When C6H8N2O2 (P21/c) is measured, the volume is 8.64 Å³/atom (173 K, diffraction). Within rVV10, C6H8N2O2 (space group P2_1/c) is found to have a volume per atom of 8.5 Å^3/atom.

Sn3Ag2GeTe6 (space group C2/m) was studied in LDA, where its N(E) within ~0.4 eV of EF equals 0.366 states/eV per atom.

Zn2BeSe2Te (space group P3m1) (+0.75% biaxial strain in the (10-10) plane) was studied in PBEsol, where its conduction-band effective mass equals 0.12 mₑ.

Within PET-OMat-S (machine-learned potential), Mg3La3CoPd2 (space group P-62m) is found to have a bulk modulus of 56 GPa.